Simulation summary

Fe3Rh4Ge (space group P4/mmm, No. 123), pressurized to 8 GPa | AM05 | volume: 13 Å³ per atom
Al3As2Sb (space group I-4m2, No. 119), (001) in-plane biaxial strain of -3% | DD-r2SCANH | calculated band gap: 1.6 eV
BaPt2Zn3 (space group P6/mmm, No. 191) | r2SCAN+D3(BJ) | formation energy: -0.6 eV per atom
Cu3BiTe4 (space group I4/mmm) | r2SCAN (remark: without LO-TO splitting) | highest zone-center phonon: 180 cm⁻¹
Cd2BeSSe2 (space group P3m1, No. 156) | PBEsol | electron effective mass: 0.12 electron masses
CaTiF5 (space group C2/c, No. 15) | r2SCAN | formation energy: -3.9 eV per atom
NaAuBaTe2 (space group P2/c) | r2SCAN+rVV10 (remark: doubtful: it includes the strain energy of another functional's geometry) | formation energy: -1.2 eV per atom
CsRb2InBr4 (space group P2/m, No. 10) | HSE06 | calculated band gap: 4.1 eV
beta-Mg2V2O7, under uniaxial strain of +0.8% in the [100] direction | PBEsol | volume: 12 Å³ per atom; vs experiment: unstrained Mg2V2O7 (P-1): volume = 12.13 Å³/atom (diffraction)
BeCdZn2S4 (space group R3m), +1.5% biaxial strain in the (0001) plane | PBEsol | energy relative to the unstrained cell: 3.571 meV/atom | mean in-plane stress, positive in tension: 1.953 GPa
ordered Mo0.5W1.5Nb (space group P4/mmm, No. 123) | LDA | density of states within about 0.2 eV of the Fermi level: 0.431 states/eV per atom
WVSi4 (space group P4/nmm) | r2SCAN | density: 7.387 g/cm³ | mean distance to the nearest neighbour: 2.543 Å | lattice constant a: 3.169 Å | lattice constant c: 15.54 Å | mean distance from the V site to its 10 nearest neighbours: 2.564 Å